Relaxed structures from a DFT study of Ba on Y's site in YOF (R-3m)

They can include metastable forms and reference structures, such as a clean host or a free molecule. Learned potentials proposed many of the starting structures, and made any amorphous part.

A periodic cell (BaF22O22Y21, charge -1), relaxed in r2SCAN with forces of up to 0.12 eV/Å left:
66
Lattice="7.5924 -6.5752 0 -7.5924 -2.1917 6.2998 -1.8981 -7.6711 -6.2998" pbc="T T T"
F 0.05 -8.787 -5.65
Y 3.794 -13.149 -4.581
Y -1.89 -9.881 -4.58
Y 1.921 -9.87 -4.586
O -1.892 -7.683 -4.176
O 0.047 -10.967 -4.037
O 3.821 -10.941 -4.035
O 1.921 -7.697 -4.034
O -1.898 -10.082 -2.36
O -3.983 -6.47 -2.352
O 0 -13.158 -2.296
O -5.715 -9.876 -2.318
O 1.909 -9.866 -2.325
O 5.693 -9.843 -2.302
O 0.19 -6.464 -2.348
Y 0.017 -10.986 -1.753
Y 3.778 -10.936 -1.755
Y -5.72 -7.671 -1.753
Y -3.808 -10.983 -1.75
Y 1.921 -7.671 -1.747
Y 5.695 -7.676 -1.731
Y 0.01 -4.355 -1.745
Ba -1.897 -7.672 -1.608
F -5.684 -12.069 -0.704
F -1.893 -12.096 -0.67
F -7.595 -8.767 -0.691
F 3.782 -8.768 -0.696
F -0.003 -2.179 -0.685
F 1.85 -12.04 -0.646
F -3.966 -8.854 -0.613
F 0.16 -8.859 -0.615
F 1.945 -5.453 -0.645
F -1.903 -5.294 -0.597
F -1.892 -14.229 0.666
F -3.771 -10.98 0.672
F -0.034 -10.962 0.703
F 1.902 -7.653 0.694
F 5.651 -7.697 0.656
F -5.723 -7.644 0.707
F -3.858 -4.378 0.694
F 0.035 -4.374 0.701
F 3.834 -4.384 0.674
F -1.906 -7.662 0.917
Y -1.898 -12.047 1.723
Y -7.582 -8.759 1.724
Y 3.777 -8.772 1.72
Y -5.717 -5.47 1.73
Y 1.909 -5.478 1.725
Y -3.811 -8.771 1.753
Y 0.002 -8.767 1.76
Y -1.908 -5.465 1.753
O -1.906 -9.867 2.306
O 1.875 -9.862 2.299
O -3.829 -6.558 2.307
O 0.017 -6.557 2.305
O 3.78 -6.6 2.265
O -7.61 -6.546 2.28
O -1.936 -3.294 2.263
O -3.792 -8.762 4.015
O -0.001 -8.762 4.02
O -5.698 -5.463 4.018
O -1.904 -5.49 4.01
Y -3.808 -6.575 4.566
Y 0 -6.568 4.571
Y -5.693 -3.281 4.57
F -1.896 -7.672 5.602

A periodic cell (BaF22O22Y21, charge +1), relaxed in r2SCAN with forces of up to 0.29 eV/Å left:
66
Lattice="7.5924 -6.5752 0 -7.5924 -2.1917 6.2998 -1.8981 -7.6711 -6.2998" pbc="T T T"
F 2.039 -12.009 -5.63
F 0.088 -8.749 -5.576
Y 4.028 -13.037 -4.884
Y 1.963 -9.872 -4.572
Y -1.843 -9.717 -4.515
O -0.013 -10.982 -4.079
O -1.814 -7.54 -4.14
O 2.008 -7.708 -4.007
O 3.903 -11.048 -3.903
O 2.912 -13.69 -3.166
O 0.127 -13.187 -2.271
O -1.845 -9.949 -2.318
O 1.926 -9.851 -2.328
O -5.635 -9.799 -2.302
O 0.316 -6.418 -2.336
O 5.717 -9.843 -2.248
O 3.816 -6.527 -2.166
Y 0.099 -4.29 -1.815
Y 0.022 -10.959 -1.742
Y -3.722 -10.933 -1.708
Y 3.779 -10.802 -1.683
Y 1.969 -7.661 -1.71
Y 5.756 -7.659 -1.707
Ba -1.787 -7.566 -1.57
Y -5.716 -7.712 -1.387
F -3.809 -6.322 -1.073
F -5.661 -11.997 -0.676
F -1.803 -12.028 -0.716
F 3.836 -8.768 -0.655
F 1.728 -11.916 -0.563
F -7.549 -8.771 -0.609
F 0.252 -8.789 -0.561
F 0.08 -2.298 -0.562
F -3.881 -8.907 -0.49
F 1.786 -5.164 -0.461
F -1.245 -5.143 -0.236
F -1.796 -14.121 0.593
F -3.713 -11.095 0.732
F 5.779 -7.649 0.653
F 2.086 -7.546 0.735
F -3.735 -4.37 0.712
F -0.052 -10.86 0.793
F -5.651 -7.613 0.83
F -1.855 -7.66 0.985
Y 3.896 -8.833 1.746
Y -5.672 -5.4 1.747
Y -1.852 -12.008 1.772
Y -3.739 -8.753 1.843
Y -7.472 -8.735 1.789
Y 0.061 -8.736 1.784
Y -1.944 -5.501 1.848
Y 2 -5.457 1.787
O 3.916 -6.582 2.106
O 1.972 -9.799 2.295
O -7.559 -6.504 2.267
O 0.079 -6.435 2.275
O -1.787 -3.301 2.257
O -1.87 -9.841 2.385
O -3.815 -6.548 2.371
O 0.079 -8.742 4.04
O -5.638 -5.375 3.997
O -1.872 -5.456 4.077
Y 0.077 -6.509 4.529
Y -3.804 -6.51 4.605
Y -5.613 -3.241 4.591
F -1.807 -7.643 5.506

A periodic cell (BaF22O22Y21, charge +3, atomic moments summing to 1.7 μB), relaxed in r2SCAN with forces of up to 0.21 eV/Å left:
66
Lattice="7.5924 -6.5752 0 -7.5924 -2.1917 6.2998 -1.8981 -7.6711 -6.2998" pbc="T T T"
F 0.12 -8.777 -5.699
Y 3.783 -13.218 -4.718
Y 1.876 -9.895 -4.456
O -1.859 -7.631 -4.304
O 1.908 -7.708 -4.021
O 3.807 -11.12 -3.883
O -0.106 -10.837 -3.838
O -2.774 -10.002 -2.964
O 0.152 -6.524 -2.353
O -3.926 -6.401 -2.42
O 1.992 -9.877 -2.259
O 5.712 -9.85 -2.286
O 0.061 -13.16 -2.232
Y 5.684 -7.653 -1.777
Y -5.717 -7.732 -1.741
Ba -1.9 -7.741 -1.725
Y 1.921 -7.668 -1.721
Y 0.028 -4.403 -1.739
Y 0.238 -11.067 -1.6
Y 3.886 -10.862 -1.59
Y -4.049 -11.112 -1.427
F -1.892 -11.612 -0.909
F 0.017 -2.156 -0.829
F 0.077 -8.947 -0.665
F -7.598 -8.784 -0.718
F 3.782 -8.744 -0.654
F -5.79 -12.147 -0.627
F 2.063 -11.99 -0.574
F -3.921 -8.949 -0.581
F -1.894 -5.414 -0.613
F 1.9 -5.439 -0.62
F -1.923 -14.03 0.553
F 0.009 -11.068 0.729
F 5.674 -7.812 0.676
F -5.693 -7.648 0.655
F 1.865 -7.64 0.686
F -0.023 -4.301 0.716
F -3.81 -11.195 0.825
F 3.774 -4.353 0.758
F -1.889 -7.69 0.858
F -3.544 -4.235 0.927
Y 0.185 -2.065 1.368
Y -0.018 -8.779 1.733
Y -7.525 -8.727 1.678
Y 3.656 -8.678 1.699
Y -1.877 -5.616 1.749
Y -1.833 -12.068 1.79
Y -3.808 -8.791 1.774
Y -5.673 -5.499 1.775
Y 1.884 -5.429 1.762
O 1.866 -9.857 2.248
O -1.908 -9.894 2.283
O -7.568 -6.588 2.311
O -3.794 -6.605 2.307
O 3.783 -6.571 2.278
O 0.043 -6.543 2.305
O -1.652 -3.13 2.516
O -3.81 -8.781 4.025
O -0.021 -8.731 3.982
O -5.685 -5.478 4.003
O -1.924 -5.464 4.014
O -3.807 -2.248 3.956
Y 0.014 -6.573 4.546
Y -5.728 -3.279 4.487
Y -3.844 -6.614 4.574
F -1.917 -7.684 5.596

A periodic cell (BaF22O22Y21, atomic moments summing to 0.9 μB), relaxed in r2SCAN with forces of up to 0.14 eV/Å left:
66
Lattice="7.5924 -6.5752 0 -7.5924 -2.1917 6.2998 -1.8981 -7.6711 -6.2998" pbc="T T T"
F 0.05 -8.793 -5.655
Y 3.796 -13.157 -4.62
Y -1.895 -9.874 -4.609
Y 1.91 -9.865 -4.591
O -1.894 -7.68 -4.193
O 0.034 -10.963 -4.028
O 3.809 -10.953 -4.025
O 1.91 -7.684 -4.03
O -1.896 -10.059 -2.373
O -3.963 -6.471 -2.37
O 0.174 -6.467 -2.366
O 0.005 -13.156 -2.303
O -5.715 -9.871 -2.325
O 1.916 -9.858 -2.334
O 5.693 -9.839 -2.315
Y -5.723 -7.676 -1.754
Y -3.818 -10.984 -1.749
Y 0.028 -10.985 -1.747
Y 3.788 -10.92 -1.746
Y 1.931 -7.671 -1.744
Y 5.696 -7.663 -1.743
Y 0.011 -4.339 -1.742
Ba -1.895 -7.666 -1.623
F -5.684 -12.064 -0.711
F -1.895 -12.078 -0.69
F 1.87 -12.034 -0.668
F -7.596 -8.768 -0.701
F 3.783 -8.768 -0.707
F 1.933 -5.455 -0.664
F -0.006 -2.175 -0.694
F -3.957 -8.85 -0.624
F 0.162 -8.855 -0.628
F -1.898 -5.294 -0.614
F 5.646 -7.698 0.648
F -1.893 -14.214 0.657
F -3.778 -10.987 0.68
F -0.03 -10.974 0.699
F -5.727 -7.64 0.695
F 1.913 -7.648 0.69
F -3.845 -4.373 0.692
F 0.038 -4.368 0.694
F 3.822 -4.377 0.675
F -1.903 -7.664 0.902
Y -1.897 -12.049 1.713
Y -7.588 -8.761 1.684
Y -3.804 -8.767 1.742
Y 0.006 -8.767 1.749
Y 3.782 -8.771 1.714
Y -5.708 -5.467 1.723
Y -1.906 -5.471 1.746
Y 1.904 -5.482 1.717
O -1.903 -9.872 2.297
O 1.883 -9.858 2.289
O -7.606 -6.558 2.287
O -3.829 -6.56 2.299
O 0.018 -6.556 2.296
O 3.791 -6.589 2.27
O -1.923 -3.292 2.269
O -3.791 -8.761 4.004
O -0.003 -8.756 4.009
O -5.703 -5.458 4.008
O -1.909 -5.489 4.002
Y -3.816 -6.57 4.559
Y -0.003 -6.561 4.559
Y -5.697 -3.279 4.556
F -1.898 -7.668 5.598

A periodic cell (BaF22O22Y21, charge +2, atomic moments summing to 0.9 μB), relaxed in r2SCAN with forces of up to 0.45 eV/Å left:
66
Lattice="7.5924 -6.5752 0 -7.5924 -2.1917 6.2998 -1.8981 -7.6711 -6.2998" pbc="T T T"
F 0.115 -8.784 -5.698
Y -1.731 -9.728 -4.9
Y 3.767 -13.142 -4.6
Y 1.91 -9.888 -4.482
O -1.847 -7.6 -4.302
O 3.842 -10.985 -3.976
O 1.909 -7.695 -4.014
O -0.091 -10.843 -3.854
O -2.808 -9.976 -2.973
O 0.162 -6.524 -2.351
O 1.982 -9.889 -2.278
O 5.731 -9.856 -2.285
O -3.958 -6.522 -2.35
O 0.057 -13.163 -2.227
Y 3.87 -10.961 -1.726
Ba -1.912 -7.778 -1.729
Y -5.691 -7.741 -1.743
Y 1.936 -7.697 -1.715
Y 5.674 -7.666 -1.746
Y 0.027 -4.394 -1.73
Y 0.225 -11.066 -1.615
Y -4.036 -11.103 -1.472
F -1.89 -11.61 -0.925
F 0.022 -2.155 -0.799
F 0.091 -8.953 -0.656
F -7.603 -8.8 -0.711
F 3.785 -8.8 -0.663
F -5.775 -12.148 -0.639
F 2.035 -11.967 -0.567
F -3.93 -8.949 -0.567
F 1.91 -5.452 -0.618
F -1.886 -5.419 -0.622
F -1.872 -14.006 0.536
F 0.003 -11.063 0.726
F 5.672 -7.775 0.669
F 1.87 -7.657 0.682
F -5.695 -7.637 0.665
F -0.008 -4.308 0.707
F -3.813 -11.095 0.76
F 3.76 -4.349 0.776
F -1.884 -7.677 0.86
F -3.561 -4.269 0.942
Y -0.017 -8.783 1.744
Y -7.529 -8.725 1.668
Y 3.689 -8.694 1.69
Y -1.864 -12.055 1.781
Y -3.806 -8.783 1.776
Y -1.873 -5.594 1.76
Y -5.665 -5.495 1.777
Y 1.881 -5.426 1.772
O -1.914 -9.879 2.295
O 1.863 -9.86 2.251
O -7.562 -6.589 2.32
O -3.79 -6.61 2.321
O 0.043 -6.555 2.305
O 3.755 -6.579 2.266
O -1.689 -3.13 2.467
O -3.809 -8.788 4.04
O -0.026 -8.74 3.996
O -5.682 -5.482 4.014
O -1.922 -5.485 4.022
O -3.823 -2.257 3.957
Y -5.723 -3.28 4.492
Y -3.831 -6.62 4.589
Y 0.01 -6.581 4.561
F -1.916 -7.675 5.643

A periodic cell (BaF22O22Y21, charge +1), relaxed in r2SCAN with forces of up to 0.30 eV/Å left:
66
Lattice="7.5924 -6.5752 0 -7.5924 -2.1917 6.2998 -1.8981 -7.6711 -6.2998" pbc="T T T"
F 0.11 -8.811 -5.682
F 1.865 -12.022 -5.511
Y -1.772 -9.735 -4.861
Y 3.775 -13.145 -4.571
Y 1.925 -9.891 -4.488
O -1.828 -7.576 -4.311
O 3.856 -10.982 -3.983
O 1.941 -7.714 -4.021
O -0.098 -10.842 -3.841
O -2.994 -9.88 -3.049
O 1.993 -9.894 -2.278
O 5.733 -9.857 -2.278
O -3.959 -6.531 -2.337
O 0.185 -6.526 -2.335
O 0.054 -13.169 -2.222
Y 3.872 -10.981 -1.728
Ba -1.903 -7.819 -1.728
Y -5.681 -7.743 -1.739
Y 1.931 -7.687 -1.719
Y 5.676 -7.674 -1.737
Y 0.035 -4.425 -1.738
Y 0.238 -11.066 -1.62
Y -4.018 -11.091 -1.519
F -1.875 -11.532 -0.962
F 0.013 -2.164 -0.777
F 0.108 -8.958 -0.652
F -7.605 -8.803 -0.685
F 3.793 -8.798 -0.658
F -5.758 -12.148 -0.646
F 2.014 -11.994 -0.573
F -3.934 -8.95 -0.556
F 1.94 -5.456 -0.607
F -1.874 -5.428 -0.623
F -1.865 -13.964 0.511
F 5.671 -7.721 0.649
F -3.795 -11.102 0.731
F 0.008 -11.047 0.726
F 1.866 -7.661 0.686
F -5.682 -7.637 0.682
F 0.02 -4.322 0.701
F -1.876 -7.668 0.864
F -3.63 -4.318 0.875
Y -0.005 -8.779 1.744
Y -7.508 -8.723 1.713
Y 3.724 -8.715 1.708
Y -1.864 -12.05 1.786
Y -3.796 -8.78 1.775
Y -1.868 -5.557 1.769
Y -5.668 -5.493 1.78
Y 1.887 -5.432 1.777
O -1.907 -9.871 2.298
O 1.867 -9.865 2.267
O -7.569 -6.569 2.31
O -3.782 -6.6 2.334
O 0.041 -6.552 2.309
O 3.748 -6.592 2.271
O -1.817 -3.181 2.357
O -3.797 -8.785 4.041
O -0.024 -8.747 4
O -5.678 -5.488 4.023
O -1.904 -5.498 4.035
O -3.854 -2.256 3.982
Y -5.726 -3.289 4.519
Y -3.816 -6.619 4.596
Y 0.015 -6.594 4.567
F -1.908 -7.664 5.648

A periodic cell (BaF22O22Y21, charge +3, atomic moments summing to 1.7 μB), relaxed in r2SCAN with forces of up to 0.24 eV/Å left:
66
Lattice="7.5924 -6.5752 0 -7.5924 -2.1917 6.2998 -1.8981 -7.6711 -6.2998" pbc="T T T"
F 0.118 -8.788 -5.69
Y -1.717 -9.749 -4.913
Y 3.778 -13.228 -4.716
Y 1.873 -9.9 -4.455
O -1.848 -7.617 -4.307
O 1.924 -7.715 -4.022
O 3.814 -11.122 -3.88
O -0.101 -10.837 -3.833
O -2.926 -9.911 -3.029
O 0.164 -6.534 -2.35
O -3.923 -6.397 -2.425
O 2.01 -9.878 -2.255
O 5.72 -9.856 -2.272
O 0.058 -13.163 -2.229
Y 5.683 -7.656 -1.766
Ba -1.887 -7.771 -1.726
Y -5.721 -7.732 -1.74
Y 1.936 -7.673 -1.712
Y 0.041 -4.413 -1.73
Y 0.247 -11.061 -1.598
Y 3.892 -10.87 -1.577
Y -4.052 -11.097 -1.437
F -1.888 -11.466 -0.999
F 0.021 -2.161 -0.803
F 0.089 -8.952 -0.656
F -7.611 -8.783 -0.701
F -5.789 -12.148 -0.636
F 2.054 -12.009 -0.575
F -3.917 -8.958 -0.555
F 3.793 -8.749 -0.639
F -1.876 -5.426 -0.61
F 1.915 -5.448 -0.618
F -1.939 -13.968 0.521
F 0.003 -11.089 0.723
F 5.68 -7.779 0.663
F -5.689 -7.651 0.667
F 1.872 -7.647 0.694
F 0.001 -4.311 0.714
F -3.797 -11.243 0.804
F 3.772 -4.351 0.772
F -1.886 -7.686 0.856
F -3.573 -4.267 0.893
Y -0.013 -8.786 1.733
Y -7.509 -8.738 1.683
Y 3.665 -8.692 1.707
Y -1.824 -12.065 1.812
Y -3.799 -8.785 1.783
Y -1.87 -5.611 1.754
Y -5.673 -5.507 1.78
Y 1.882 -5.433 1.768
O 1.867 -9.87 2.249
O -1.908 -9.895 2.284
O -7.565 -6.6 2.318
O -3.785 -6.604 2.314
O 0.042 -6.557 2.299
O 3.78 -6.578 2.283
O -1.722 -3.131 2.445
O -3.803 -8.78 4.032
O -0.021 -8.739 3.988
O -5.686 -5.484 4.009
O -1.915 -5.456 4.014
O -3.831 -2.239 3.974
Y 0.015 -6.585 4.543
Y -5.73 -3.282 4.496
Y -3.838 -6.61 4.579
F -1.914 -7.673 5.6

A periodic cell (BaF44O44Y43, charge -1), relaxed in r2SCAN:
132
Lattice="-1.8981 -1.0959 12.5995 -11.3886 2.1917 -6.2998 3.7962 -10.9587 -6.2998" pbc="T T T"
O -7.593 -8.772 -10.48
O -5.497 -7.561 -8.651
O -7.589 -4.367 -8.605
Y -3.765 -8.766 -8.04
Y -5.671 -5.455 -8.04
Ba -7.591 -8.77 -7.906
F -1.886 -9.867 -6.977
F -9.49 -3.282 -6.971
F -3.752 -6.552 -6.937
F -7.588 -6.387 -6.891
F -0.008 -8.758 -5.609
F -3.766 -8.743 -5.58
F -9.526 -5.468 -5.577
F -5.652 -5.468 -5.578
F -1.877 -5.467 -5.59
F -7.57 -2.213 -5.622
F -9.446 1.07 -5.638
F -7.593 -8.767 -5.354
Y -1.9 -9.862 -4.56
Y 1.883 -9.854 -4.569
Y 0.007 -6.57 -4.553
Y -9.491 -3.292 -4.563
Y -5.681 -3.295 -4.562
Y -7.578 -0.011 -4.577
Y -5.68 -9.873 -4.527
Y -7.592 -6.562 -4.528
Y -3.776 -6.571 -4.546
O -5.665 -7.657 -3.981
O -1.882 -7.668 -3.987
O 1.904 -7.636 -4.024
O -7.586 -4.378 -3.998
O -3.778 -4.377 -3.991
O -9.454 -1.113 -4.037
O -5.672 -1.108 -4.017
O -11.391 -0.226 -2.353
O -5.688 -9.865 -2.269
O -1.915 -9.859 -2.284
O 1.705 -9.753 -2.346
O -7.59 -6.574 -2.271
O -3.782 -6.57 -2.268
O -0.006 -6.564 -2.277
O -9.488 -3.303 -2.292
O -5.693 -3.294 -2.29
O -1.892 -3.287 -2.272
O -7.57 -0.014 -2.316
O -3.795 0.003 -2.28
Y -9.499 -7.663 -1.715
Y -5.684 -7.667 -1.725
Y -1.891 -7.672 -1.719
Y 1.883 -7.649 -1.733
Y -7.591 -4.382 -1.729
Y -3.793 -4.383 -1.726
Y 0.003 -4.384 -1.721
Y -9.479 -1.125 -1.744
Y -5.696 -1.097 -1.742
Y -1.902 -1.098 -1.712
F -7.587 -8.763 -0.693
F -3.794 -8.768 -0.676
F -9.495 -5.46 -0.69
F -5.696 -5.479 -0.687
F -1.897 -5.478 -0.673
F -7.59 -2.199 -0.689
F -3.815 -2.203 -0.697
F -0.001 -2.196 -0.683
F -0.041 -8.745 -0.637
F -9.32 1.001 -0.599
F -0.028 -10.934 0.724
F -5.689 -7.666 0.685
F -1.917 -7.661 0.704
F -9.491 -7.632 0.669
F -7.596 -4.369 0.671
F -3.814 -4.396 0.675
F -0.004 -4.395 0.689
F -9.497 -1.128 0.713
F -5.717 -1.101 0.672
F -1.944 -1.118 0.665
Y -7.58 -8.762 1.725
Y -3.797 -8.769 1.741
Y -9.493 -5.469 1.731
Y -5.701 -5.476 1.733
Y -1.913 -5.48 1.743
Y -7.6 -2.193 1.735
Y -3.812 -2.198 1.724
Y -0.003 -2.21 1.727
Y -0.013 -8.755 1.757
Y -11.387 -2.2 1.752
O -5.661 -9.889 2.265
O -1.907 -9.861 2.31
O 1.87 -9.846 2.324
O -3.809 -6.576 2.3
O -0.015 -6.563 2.309
O -7.598 -6.538 2.266
O -9.489 -3.282 2.299
O -5.712 -3.294 2.281
O -1.94 -3.304 2.267
O -11.386 -0.027 2.322
O -7.587 -0.006 2.305
O -3.831 -0.023 2.268
O -3.782 -8.761 4.016
O -0.013 -8.756 4.033
O -5.68 -5.468 4.007
O -1.913 -5.494 4.016
O -11.386 -2.204 4.033
O -7.585 -2.195 4.008
O -3.815 -2.204 3.985
Y -1.898 -9.858 4.576
Y -3.803 -6.579 4.577
Y -0.008 -6.566 4.578
Y -9.483 -3.297 4.567
Y -5.687 -3.284 4.56
Y -1.913 -3.317 4.561
Y -11.386 -0.011 4.585
Y -7.59 -0.009 4.575
Y -3.826 0.002 4.561
F -0.007 -10.953 5.613
F -1.904 -7.667 5.631
F -7.574 -4.378 5.62
F -3.802 -4.391 5.63
F -9.466 -1.113 5.605
F -5.697 -1.104 5.623
F -0.003 -4.423 5.655
F -2.067 -1.191 5.705
F -0.007 -6.573 6.994
F -5.679 -3.291 6.99
F -1.891 -3.321 7.022
F -7.568 -0.007 6.979
Y -5.686 -1.093 8.045
Y -3.783 -4.383 8.051
Y -1.909 -1.102 8.079
O -1.895 -5.484 8.616
O -3.8 -2.196 8.613
O -1.901 -1.097 10.335

A periodic cell (BaF44O44Y43, charge +1), relaxed in r2SCAN:
132
Lattice="-1.8981 -1.0959 12.5995 -11.3886 2.1917 -6.2998 3.7962 -10.9587 -6.2998" pbc="T T T"
O -7.517 -8.733 -10.561
O -5.523 -7.59 -8.641
O -7.597 -4.387 -8.593
Ba -7.622 -8.87 -7.999
Y -3.759 -8.769 -8.042
Y -5.698 -5.482 -8.027
F -1.866 -9.875 -6.975
F -9.507 -3.275 -6.959
F -3.755 -6.57 -6.936
F -7.607 -6.493 -6.935
F -9.381 1.052 -5.706
F -3.805 -8.776 -5.624
F 0.009 -8.767 -5.615
F -5.674 -5.474 -5.592
F -1.875 -5.481 -5.583
F -9.519 -5.449 -5.584
F -7.672 -2.153 -5.547
F -7.581 -8.771 -5.429
Y -1.908 -9.859 -4.575
Y 1.896 -9.836 -4.593
Y -7.585 -6.565 -4.556
Y -3.786 -6.578 -4.551
Y -0.009 -6.577 -4.569
Y -7.55 0.007 -4.56
Y -5.673 -9.855 -4.549
Y -9.498 -3.275 -4.536
Y -5.688 -3.3 -4.546
O 1.908 -7.602 -4.067
O -5.665 -7.659 -3.987
O -1.896 -7.682 -4.004
O -7.605 -4.374 -3.997
O -3.798 -4.396 -3.97
O -5.668 -1.11 -4.016
O -9.587 -0.976 -3.875
O 1.73 -9.764 -2.371
O -5.668 -9.856 -2.295
O -1.901 -9.871 -2.292
O -7.56 -6.573 -2.269
O -3.775 -6.576 -2.263
O -0.009 -6.59 -2.288
O -9.466 -3.299 -2.264
O -5.682 -3.303 -2.283
O -1.901 -3.299 -2.255
O -7.509 -0.027 -2.304
O -3.772 -0.001 -2.299
Y -9.472 -7.661 -1.709
Y -5.663 -7.671 -1.724
Y -1.889 -7.685 -1.731
Y 1.884 -7.658 -1.741
Y -7.559 -4.417 -1.72
Y -3.784 -4.393 -1.707
Y 0.001 -4.42 -1.735
Y -9.283 -1.192 -1.665
Y -5.63 -1.106 -1.743
Y -1.898 -1.088 -1.75
F 0.025 -2.182 -0.794
F -7.562 -8.768 -0.691
F -3.777 -8.782 -0.671
F -9.5 -5.452 -0.698
F -7.541 -2.214 -0.689
F -3.813 -2.205 -0.679
F -9.391 0.912 -0.668
F -0.034 -8.758 -0.643
F -1.882 -5.496 -0.644
F -5.627 -5.445 -0.628
F -1.921 -1.154 0.645
F -0.007 -10.941 0.705
F -5.662 -7.655 0.689
F -1.902 -7.654 0.726
F -9.477 -7.603 0.658
F -7.596 -4.367 0.669
F -0.008 -4.339 0.698
F -9.476 -1.195 0.711
F -5.711 -1.109 0.685
F -3.643 -4.311 0.818
Y 0.121 -2.073 1.423
Y -3.783 -8.788 1.734
Y 0.011 -8.781 1.734
Y -7.533 -8.712 1.717
Y -9.475 -5.46 1.728
Y -3.875 -2.137 1.737
Y -1.886 -5.561 1.759
Y -5.693 -5.473 1.757
Y -11.381 -2.193 1.793
Y -7.607 -2.204 1.759
O -5.659 -9.891 2.269
O -1.89 -9.865 2.301
O 1.892 -9.841 2.318
O -3.786 -6.587 2.309
O -0.002 -6.561 2.309
O -7.589 -6.53 2.276
O -9.496 -3.298 2.322
O -5.72 -3.296 2.283
O -11.375 -0.017 2.287
O -7.589 -0.01 2.293
O -3.823 -0.013 2.262
O -1.828 -3.201 2.364
O -1.105 -2.235 3.246
O -3.783 -8.782 4.013
O 0.006 -8.753 4.02
O -5.702 -5.485 4.021
O -11.381 -2.197 4.023
O -7.601 -2.204 4.009
O -3.88 -2.239 4.003
O -1.929 -5.484 4.05
Y -11.341 0.016 4.529
Y -1.885 -9.869 4.571
Y -3.832 -6.626 4.585
Y 0.005 -6.598 4.561
Y -9.499 -3.304 4.58
Y -5.762 -3.303 4.582
Y -7.584 -0.013 4.569
Y -3.827 0.004 4.552
Y -2.153 -3.403 4.795
F 0.003 -3.9 5.372
F 0.01 -10.967 5.608
F -1.888 -7.677 5.62
F -9.442 -1.117 5.595
F -5.703 -1.107 5.623
F -7.635 -4.365 5.655
F -3.91 -4.444 5.684
F -2.051 -1.259 5.734
F -0.007 -6.374 6.873
F -5.698 -3.297 7.007
F -7.572 -0.013 6.99
F -1.917 -3.415 7.05
Y -5.678 -1.102 8.022
Y -3.814 -4.413 8.101
Y -1.894 -1.075 8.082
O -1.894 -5.506 8.635
O -3.783 -2.204 8.597
O -1.88 -1.083 10.325

A periodic cell (BaF22O22Y21, charge +1), relaxed in HSE06 with forces of up to 0.51 eV/Å left:
66
Lattice="7.5924 -6.5752 0 -7.5924 -2.1917 6.2998 -1.8981 -7.6711 -6.2998" pbc="T T T"
F 0.11 -8.816 -5.679
F 1.861 -12.02 -5.501
Y -1.767 -9.73 -4.867
Y 3.772 -13.147 -4.561
Y 1.933 -9.886 -4.484
O -1.828 -7.578 -4.296
O 3.857 -10.986 -3.98
O 1.946 -7.715 -4.016
O -0.097 -10.838 -3.833
O -2.998 -9.88 -3.06
O 1.993 -9.897 -2.284
O 5.731 -9.86 -2.282
O -3.961 -6.533 -2.34
O 0.186 -6.525 -2.337
O 0.054 -13.169 -2.228
Y 3.872 -10.982 -1.74
Ba -1.908 -7.786 -1.714
Y -5.682 -7.745 -1.75
Y 1.932 -7.687 -1.73
Y 5.676 -7.678 -1.745
Y 0.037 -4.424 -1.748
Y 0.247 -11.071 -1.622
Y -4.015 -11.087 -1.526
F -1.87 -11.51 -0.985
F 0.015 -2.163 -0.779
F -5.746 -12.148 -0.658
F 0.101 -8.96 -0.663
F -7.603 -8.805 -0.689
F 3.791 -8.8 -0.662
F 2.014 -11.996 -0.578
F -3.932 -8.95 -0.562
F 1.942 -5.454 -0.611
F -1.874 -5.414 -0.62
F -1.865 -13.954 0.505
F -3.79 -11.106 0.728
F 0.003 -11.051 0.729
F 1.863 -7.665 0.69
F 5.669 -7.726 0.654
F -5.685 -7.641 0.687
F 0.023 -4.317 0.711
F -1.878 -7.667 0.875
F -3.631 -4.318 0.887
Y -7.507 -8.728 1.724
Y 3.717 -8.715 1.714
Y -1.865 -12.054 1.795
Y -3.794 -8.783 1.782
Y -0.009 -8.781 1.75
Y -1.871 -5.563 1.778
Y -5.676 -5.495 1.786
Y 1.886 -5.436 1.784
O -1.908 -9.875 2.306
O 1.863 -9.866 2.273
O -7.571 -6.575 2.316
O -3.785 -6.602 2.336
O 0.04 -6.552 2.316
O 3.745 -6.596 2.276
O -1.806 -3.173 2.37
O -3.796 -8.785 4.035
O -0.024 -8.749 3.994
O -5.677 -5.487 4.016
O -1.901 -5.495 4.032
O -3.854 -2.259 3.977
Y -5.728 -3.29 4.512
Y -3.816 -6.619 4.584
Y 0.016 -6.602 4.561
F -1.911 -7.665 5.646
